BaZn₂B₂O₆ (P-1, #2), Al substitutional on Zn (Al_Zn), 1 in 6 by HSE06 (remark: doubtful: the cell isn't fully relaxed) -> computed largest energy gap near the Fermi level 2.756 eV, computed E_gap (HOMO-LUMO) 1.287 eV, total spin moment ms of the cell 1 μB, maximum local spin moment 0.105 μB
CdHgZn₂Te₄ (Amm2, #38), Li substitutional on Hg (Li_Hg), 1 in 4 by HSE06 -> computed largest energy gap near the Fermi level 1.480 eV, computed E_gap (HOMO-LUMO) 0.000 eV
zinc tin antimonide (I-42d, #122), vanadium substitutional on Sn, 1 in 8 by HISS -> computed largest energy gap near the Fermi level 0.758 eV, total spin moment ms of the cell 3 μB, maximum local spin moment 2.460 μB; vs experiment: undoped ZnSnSb2 (chalcopyrite, I-42d): band gap = 0.4 eV
AgNCO (R-3, #148) by B3LYP -> computed largest energy gap near the Fermi level 4.487 eV, computed E_gap (HOMO-LUMO) 4.487 eV
Cs₃Ag₃P₂ (R-3m, #166) by HSE06 -> computed largest energy gap near the Fermi level 2.123 eV, computed E_gap (HOMO-LUMO) 2.123 eV
rhombohedral Sb2Te3 (R-3m), Cu substituting for Sb, 12.5% Cu by HSE06 -> computed largest energy gap near the Fermi level 0.678 eV, computed E_gap (HOMO-LUMO) 0.000 eV; vs experiment: undoped Sb2Te3 (layered quintuple-layer structure, R-3m): band gap = 0.2 eV (scanning tunneling spectroscopy)
gahnite (zinc aluminate) by GW (G₀W₀@r2SCAN) -> computed largest energy gap near the Fermi level 6.829 eV, computed E_gap (HOMO-LUMO) 6.829 eV
MgCd₅Te₆ (P-4m2, #115) by PBEsol -> computed largest energy gap near the Fermi level 0.881 eV, computed E_gap (HOMO-LUMO) 0.881 eV
MgCdZnS₃ (Cm, #8), neutral vacancy on the S sublattice (V_S) (next to 1 Cd, 2 Mg and 1 Zn), 36-atom cell by DD-RSH-CAM -> computed largest energy gap near the Fermi level 3.297 eV, computed E_gap (HOMO-LUMO) 3.297 eV
Pb₃SnS₂Se₂ (Cmmm, #65), neutral vacancy on the Pb sublattice (V_Pb) (next to 2 S and 4 Se), 32-atom cell by HSE06 -> computed largest energy gap near the Fermi level 0.721 eV, computed E_gap (HOMO-LUMO) 0.721 eV
MgCdZn2Te4 (R3m), neutral Cd-on-Zn antisite (site 1 of 2), 32-atom cell by GW (G₀W₀@r2SCAN) -> computed largest energy gap near the Fermi level 2.042 eV, computed E_gap (HOMO-LUMO) 2.042 eV
magnesium dicarbide (P4₂/mnm, #136), Te substitutional on Mg (Te_Mg), 1 in 8 by WC -> computed largest energy gap near the Fermi level 0.544 eV, computed E_gap (HOMO-LUMO) 0.544 eV
silver tetrathioarsenate (I-42m, #121), Se substitutional on S (Se_S), 1 in 32 by HSE06 -> computed largest energy gap near the Fermi level 1.555 eV, computed E_gap (HOMO-LUMO) 1.555 eV
gallium mononitride (P4₂/mnm, #136), neutral vacancy on the Ga sublattice (V_Ga), 32-atom cell by SOGGA11 -> computed largest energy gap near the Fermi level 1.619 eV, computed E_gap (HOMO-LUMO) 0.020 eV; vs experiment: undoped GaN (2H, P63mc): band gap = 3.44 eV (direct)
Al₆PAsSb₄ (P1, #1), Si substitutional on P (Si_P), 1 in 4 by PBEsol -> computed largest energy gap near the Fermi level 0.841 eV, computed E_gap (HOMO-LUMO) 0.000 eV
KSrBr₃ (R-3, #148), neutral vacancy on the Br sublattice (V_Br), 30-atom cell by HSE06 -> computed largest energy gap near the Fermi level 4.140 eV, computed E_gap (HOMO-LUMO) 0.641 eV, total spin moment ms of the cell 1 μB, maximum local spin moment 0.054 μB
Ge₈SSe₃Te₄ (Pm, #6), neutral Te on the Se site (Te_Se) (site 2 of 3), 32-atom cell by r2SCAN0 -> computed largest energy gap near the Fermi level 1.278 eV, computed E_gap (HOMO-LUMO) 1.278 eV
cubic boron monophosphide by MGGAC -> computed largest energy gap near the Fermi level 1.840 eV, computed E_gap (HOMO-LUMO) 1.840 eV; vs experiment: band gap = 2.0 eV (adamantine, 300 K)
Ba₄SbTe₂Cl (I4/mmm, #139) by HSE06 -> computed largest energy gap near the Fermi level 1.244 eV, computed E_gap (HOMO-LUMO) 1.244 eV
monoclinic scandium sesquioxide by TM -> computed largest energy gap near the Fermi level 3.657 eV, computed E_gap (HOMO-LUMO) 3.657 eV; vs experiment: Sc2O3 (cubic, Ia-3): band gap = 6.0 eV
Hg₂Zn₃Te₅ (Cm, #8), Au substitutional on Hg (Au_Hg) (site 1 of 2), 1 in 6 by r2SCAN -> computed largest energy gap near the Fermi level 0.608 eV, computed E_gap (HOMO-LUMO) 0.000 eV
cation-ordered rock-salt trilithium niobate, Si substitutional on Li (Si_Li), 1 in 12 by PBE0 -> computed largest energy gap near the Fermi level 3.066 eV, computed E_gap (HOMO-LUMO) 1.929 eV, total spin moment ms of the cell 1 μB, maximum local spin moment 0.618 μB
InGa₃Al₂N₆ (C222, #21) by HSE06 -> computed largest energy gap near the Fermi level 3.060 eV, computed E_gap (HOMO-LUMO) 3.060 eV
Ga₆P₃As₂Sb (Pm, #6) by HSE06 -> computed largest energy gap near the Fermi level 1.217 eV, computed E_gap (HOMO-LUMO) 1.217 eV
M-type lutetium orthotantalate, Te substitutional on Lu (Te_Lu), 1 in 4 by r2SCAN -> computed largest energy gap near the Fermi level 3.043 eV, computed E_gap (HOMO-LUMO) 0.342 eV
Na₂CdPbO₄ (P2/m, #10), neutral vacancy on the Na sublattice (V_Na) (site 1 of 2), 32-atom cell by r2SCAN+rVV10 -> computed largest energy gap near the Fermi level 0.701 eV, computed E_gap (HOMO-LUMO) 0.000 eV
Rb₂Si₂Se₅ (C2/c, #15), neutral vacancy on the Se sublattice (V_Se) (site 6 of 6), 36-atom cell by GW (G₀W₀@PBEsol) -> computed largest energy gap near the Fermi level 3.790 eV, computed E_gap (HOMO-LUMO) 3.790 eV
MgHg₂Zn₅S₈ (P3m1, #156) by r2SCAN+rVV10 -> computed largest energy gap near the Fermi level 1.068 eV, computed E_gap (HOMO-LUMO) 1.068 eV
anticotunnite dilithium oxide, Pd substitutional on Li (Pd_Li) (3-fold site), 6.25% Pd by MGGAC (remark: doubtful) -> computed largest energy gap near the Fermi level 1.614 eV; vs experiment: undoped Li2O (Fm-3m): band gap = 8.0 eV (single crystal)
K3NaAu2Bi2 (Pm) by HSE06 -> computed largest energy gap near the Fermi level 1.036 eV, computed E_gap (HOMO-LUMO) 1.036 eV
strontium tellurate (C2/c, #15), neutral Sr on the Te site (Sr_Te), 24-atom cell by r2SCAN+SOC (remark: doubtful) -> computed largest energy gap near the Fermi level 1.434 eV
ZrSn₃S₈ (P3m1, #156), Nb substitutional on Sn (Nb_Sn) (site 1 of 3), 1 in 9 by N12-SX (remark: doubtful) -> computed largest energy gap near the Fermi level 0.510 eV, total spin moment ms of the cell 0.500 μB, maximum local spin moment 0.255 μB